Q: What does DFT-r2SCAN give for Sn2CoMnTh [P4/nmm]?
A: The largest atomic moment is 4.02 μB, the magnetisation is 0.00 T, the size of the spin polarisation at Fermi level is 0.00 % and the lead of parallel spins over the best other order is -9 meV per magnetic atom.

Task: estimate the r2SCAN+rVV10 result for Cr9Te [P-3m1].
Answer: largest atomic moment 2.91 μB, magnetisation 0.00 T and size of the spin polarisation at Fermi level 0.00 %

Q: What does r2SCAN+U give for CoMnO5B [P-1]?
A: The largest atomic moment is 2.58 μB, the magnetisation is 0.00 T and the lead of parallel spins over the best other order is -5 meV per magnetic atom.

As measured, LaCo2As2 (I4/mmm) has a net moment of 0.176 μB/atom (with 1.98 Co atoms per formula unit, at 10 K, from the magnetisation in a field, on a polycrystal).
Q: What does DFT-r2SCAN give for LaCo2As2 [I4/mmm]?
A: The largest atomic moment is 1.03 μB, the magnetisation is 0.27 T, the size of the spin polarisation at Fermi level is 4 % and the lead of parallel spins over the best other order is 5 meV per magnetic atom.

Task: estimate the r2SCAN+U result for Ti15YO24 [Cm] (remark: the magnetic order is undecided).
Answer: largest atomic moment 0.70 μB and magnetisation 0.00 T

Q: What does DFT-r2SCAN give for Zn2MnHf [P-6m2]?
A: The largest atomic moment is 4.13 μB, the magnetisation is 0.37 T, the size of the spin polarisation at Fermi level is 21 % and the lead of parallel spins over the best other order is -49 meV per magnetic atom.

Task: estimate the r2SCAN+rVV10 result for BiCrBPTe6 [P1].
Answer: largest atomic moment 3.09 μB, magnetisation 0.12 T and lead of parallel spins over the best other order 6 meV per magnetic atom

Q: What does r2SCAN+rVV10 give for HfSc2MnSe6 [R3]?
A: The largest atomic moment is 4.33 μB and the lead of parallel spins over the best other order is -17 meV per magnetic atom.

Q: What does r2SCAN+rVV10 give for VMg3N2Se2 [Pc] (remark: the magnetic order is undecided)?
A: The largest atomic moment is 1.26 μB, the magnetisation is 0.09 T, the size of the spin polarisation at Fermi level is 100 % and the lead of parallel spins over the best other order is 0.0 meV per magnetic atom.

Q: What does DFT-r2SCAN give for Ru2Mn6C [I4/mmm]?
A: The largest atomic moment is 3.95 μB, the magnetisation is 0.59 T, the size of the spin polarisation at Fermi level is 11 % and the lead of parallel spins over the best other order is -366 meV per magnetic atom.

Q: What does DFT-PBEsol give for Ga2Ru3FeMoSc [Cmme] (remark: the magnetic order is undecided)?
A: The largest atomic moment is 0.34 μB, the magnetisation is 0.04 T, the size of the spin polarisation at Fermi level is 36 % and the lead of parallel spins over the best other order is 1 meV per magnetic atom.

Q: What does DFT-r2SCAN give for Ga3NiV4 [P-4m2]?
A: The largest atomic moment is 1.14 μB, the magnetisation is 0.00 T, the size of the spin polarisation at Fermi level is 0.00 % and the lead of parallel spins over the best other order is -60 meV per magnetic atom.

Q: What does r2SCAN+U give for AgMo2O13P3 [P21/c]?
A: The largest atomic moment is 0.43 μB, the magnetisation is 0.00 T and the lead of parallel spins over the best other order is -5 meV per magnetic atom.

Task: estimate the DFT-r2SCAN result for TcHo4Rb4Ge [P21/m] (remark: 4f moments left out; the magnetic order is undecided).
Answer: largest atomic moment 0.10 μB, magnetisation 0.01 T and size of the spin polarisation at Fermi level 9 %

Q: What does DFT-r2SCAN give for RuPdYO5 [P2/m]?
A: The largest atomic moment is 1.01 μB, the magnetisation is 0.00 T and the lead of parallel spins over the best other order is -36 meV per magnetic atom.

Q: What does r2SCAN+U+rVV10 give for W2NiO7 [P21] (remark: the magnetic order is undecided)?
A: The largest atomic moment is 1.67 μB, the magnetisation is 0.21 T and the lead of parallel spins over the best other order is 0.0 meV per magnetic atom.

When IrMn3Si (P213) is measured, the ordered moment is 2.92 μB (for Mn, 5 K, powder neutron diffraction).
Q: What does DFT-r2SCAN give for IrMn3Si [P213] (remark: the magnetic order is undecided)?
A: The largest atomic moment is 3.78 μB, the magnetisation is 0.57 T, the size of the spin polarisation at Fermi level is 27 % and the lead of parallel spins over the best other order is -82 meV per magnetic atom.

Task: estimate the DFT-r2SCAN result for Ti2MoCr [F-43m].
Answer: largest atomic moment 1.91 μB, magnetisation 0.00 T and size of the spin polarisation at Fermi level 0.00 %

Task: estimate the r2SCAN+U result for ZnCr2O10P2 [P21/c].
Answer: largest atomic moment 1.79 μB, magnetisation 0.29 T and lead of parallel spins over the best other order 1 meV per magnetic atom

Q: What does DFT-r2SCAN give for FeNbHf2 [P-3m1] (remark: the magnetic order is undecided)?
A: The largest atomic moment is 2.55 μB.

Task: estimate the DFT-r2SCAN result for Ni3Co3Mo [P21/m] (remark: the magnetic order is undecided).
Answer: largest atomic moment 2.00 μB, magnetisation 0.88 T, size of the spin polarisation at Fermi level 31 % and lead of parallel spins over the best other order 1 meV per magnetic atom

Q: What does DFT-r2SCAN give for TcMn4OsZn2C [Pmmm]?
A: The largest atomic moment is 3.04 μB, the magnetisation is 1.23 T, the size of the spin polarisation at Fermi level is 24 % and the lead of parallel spins over the best other order is 43 meV per magnetic atom.

Q: What does DFT-r2SCAN give for Mn2MgLiGe2 [P4mm]?
A: The largest atomic moment is 3.54 μB, the magnetisation is 0.00 T, the size of the spin polarisation at Fermi level is 0.00 % and the lead of parallel spins over the best other order is -142 meV per magnetic atom.

Experiment gives GaMn2C (P63/mmc) an ordered moment of 1.51 μB (film, 150 nm, for Mn, 300 K, neutron diffraction).
Q: What does DFT-r2SCAN give for GaMn2C MAX phase [P63/mmc]?
A: The largest atomic moment is 2.38 μB, the magnetisation is 0.00 T, the size of the spin polarisation at Fermi level is 0.00 % and the lead of parallel spins over the best other order is -21 meV per magnetic atom.

Task: estimate the r2SCAN+U+rVV10 result for Sn2CrO6 [Pca21] (remark: the magnetic order is undecided).
Answer: largest atomic moment 2.07 μB, magnetisation 0.24 T, size of the spin polarisation at Fermi level 100 % and lead of parallel spins over the best other order 0.0 meV per magnetic atom

Task: estimate the r2SCAN+U result for NiPdF4 [P21/c].
Answer: largest atomic moment 1.75 μB, magnetisation 0.00 T and lead of parallel spins over the best other order -54 meV per magnetic atom

Task: estimate the DFT-r2SCAN result for AuFeSr2S4 [C2/c].
Answer: largest atomic moment 3.37 μB, magnetisation 0.00 T and lead of parallel spins over the best other order -286 meV per magnetic atom

Q: What does DFT-r2SCAN give for WCr6O12 [R-3]?
A: The largest atomic moment is 2.20 μB, the magnetisation is 0.00 T and the lead of parallel spins over the best other order is -18.9 meV per magnetic atom.

Q: What does DFT-r2SCAN give for IrNi2Fe2 [C2/m]?
A: The largest atomic moment is 3.22 μB, the magnetisation is 1.64 T and the size of the spin polarisation at Fermi level is 55 %.

Task: estimate the r2SCAN+U result for Mn2F5 [Cmmm].
Answer: largest atomic moment 3.77 μB, magnetisation 0.00 T, size of the spin polarisation at Fermi level 0.00 % and lead of parallel spins over the best other order -4 meV per magnetic atom

Q: What does r2SCAN+U give for MnLa2SrO6 [Cc]?
A: The largest atomic moment is 2.63 μB, the magnetisation is 0.00 T and the lead of parallel spins over the best other order is -2 meV per magnetic atom.

Task: estimate the DFT-r2SCAN result for RuLaSiO5 [P-1].
Answer: largest atomic moment 0.45 μB, magnetisation 0.00 T and lead of parallel spins over the best other order -64 meV per magnetic atom